Simulation summary

PBEsol run on KIrS2 [R-3m] finished: hole eff. mass (directional harmonic avg.) = 0.850 mₑ, isotropic shear modulus μ (Hill approximation) = 43.62 GPa, E_Hill = 110.1 GPa, elastic stiffness c11 = 188.1 GPa, elastic stiffness c12 = 55.72 GPa
r²SCAN+D3(BJ) run on CH7N7O4 [Pc], biaxial ε∥ = +1.5%, (001) plane (remark: doubtful) finished: electron band mass = 7.39 mₑ
BLYP run on Ru3NiAl4 [Cmmm], +1.6% uniaxial strain parallel to [001] finished: N(E) within ~0.2 eV of EF = 0.487 states/eV per atom
r²SCAN run on BaAu3Cu2 [P6/mmm] finished: V/N = 20.0 Å^3/atom
PBEsol run on Co6Al [R-3] finished: net magnetic moment μ = 1.37 μB per atom
mBEEF run on KSe3 [C2] finished: heat of formation = -0.58 eV atom⁻¹
MACE-MPA-0 (machine-learned potential) run on Cu6CoNi [P-6m2] finished: V/N = 11.7 Å^3/atom
AM05 run on MgZrRuRh [P-43m] finished: computed energy band gap = 0.00 eV
BEEF-vdW run on FeIr3 [Pm-3m], +0.75% biaxial strain in the (111) plane finished: net magnetic moment μ = 0.00 μB per atom
SevenNet-l3i5 (machine-learned potential) run on Y4RuNi3 [I4/mmm] finished: V/N = 19.7 Å^3/atom
PBEsol run on Sr2Cu3O5 [Cmmm], biaxial ε∥ = +2%, (010) plane finished: N(E) within ~0.2 eV of EF = 0.321 states/eV per atom, strain-induced change in total energy = 5.034 meV per atom, ⟨σ∥⟩ (tension positive) = 3.073 GPa
HSE06+BSE run on scheelite-type BaMoO4 [I41/a], +3% biaxial strain in the (001) plane finished: lowest direct exciton binding energy = 2.076 eV, EX (lowest bright state) = 3.916 eV, n(589 nm) with excitonic effects = 1.927
vdW-DF3-opt1 run on LiCdCl3 [C2/m] finished: hole eff. mass (directional harmonic avg.) = 1.545 mₑ
PBEsol run on ordered PbZnSe0.5Te1.5 [P-4m2] finished: heat of formation = -0.24 eV atom⁻¹
PBEsol run on Ni2Cu2Zn [R-3m] finished: N(E) within ~0.2 eV of EF = 0.927 states/eV per atom, spin polarization ratio near the Fermi energy = -53.40 %, isotropic shear modulus μ (Hill approximation) = 64.73 GPa, E_Hill = 172.7 GPa, elastic stiffness c11 = 291.6 GPa, elastic stiffness c12 = 126.9 GPa
MS-PBEl run on BaRuPF [P4/nmm], +2% uniaxial strain parallel to [100] finished: N(E) within ~0.2 eV of EF = 0.279 states/eV per atom
MACE-MPA-0 (machine-learned potential) run on La2FeAlO6 [C2/m], biaxial ε∥ = +1%, (001) plane finished: V/N = 12.0 Å^3/atom
r²SCAN run on Fe4Ti3Si [Im-3m] finished: mass per unit volume = 6.851 g/cm³, ⟨dNN⟩ = 2.496 Å, cell parameter a = 5.764 Å, ⟨d⟩ from the Ti site to its 8 NNs = 2.496 Å
r²SCAN-L run on Li2NbVS4 [P-6m2] finished: hole eff. mass (directional harmonic avg.) = 0.904 mₑ
PBEsol run on ordered Mg0.25Hg0.25Zn0.5Te0.5Se0.5 [P1] finished: V/N = 27.6 Å^3/atom
MACE-MPA-0 (machine-learned potential) run on Hf3CoNi2Si3 [P3m1] finished: V/N = 16.4 Å^3/atom
HSE06 run on HfTi2Zn2Al2 [C2/m], +0.75% biaxial strain in the (001) plane finished: computed energy band gap = 0.00 eV
SevenNet-0 (machine-learned potential) run on Li3ErBi2 [P-3m1] finished: V/N = 22.7 Å^3/atom
LDA run on Co2AgCu [P4mm] finished: V/N = 11.8 Å^3/atom
PBEsol run on YCo2B2 [I4/mmm] finished: V/N = 11.4 Å^3/atom [experiment: volume = 11.84 Å³/atom (diffraction)]
HSE06 run on VGaO3 [R3c] finished: computed energy band gap = 2.80 eV
MACE-MPA-0 (machine-learned potential) run on Cd3CaO4 [Cmmm] finished: heat of formation = -1.65 eV atom⁻¹
SevenNet-l3i5 (machine-learned potential) run on iron palladium [R-3m] finished: compression modulus = 186 GPa
r²SCAN+D3(BJ) run on C2N2Te [Cmce] finished: heat of formation = 0.66 eV atom⁻¹
PBEsol run on CsZnP [P-6m2], -1.6% uniaxial strain parallel to [1-100] finished: V/N = 27.1 Å^3/atom
PBEsol run on rutile-type nickel(II) fluoride (remark: not the ground state) finished: mass per unit volume = 4.877 g/cm³, ⟨dNN⟩ = 1.990 Å, cell parameter a = 4.626 Å, unit-cell edge length c = 3.077 Å, ⟨d⟩ from the Ni site to its 6 NNs = 1.998 Å [experiment: density = 4.72 g/cm³ (pycnometry in benzene), a = 4.651, c = 3.084 Å (diffraction)]
SevenNet-l3i5 (machine-learned potential) run on Ba2Nb5O9 [P4/mmm], biaxial ε∥ = +2.25%, (100) plane finished: V/N = 14.3 Å^3/atom [experiment: unstrained Ba2Nb5O9 (P4/mmm): volume = 13.29 Å³/atom (diffraction)]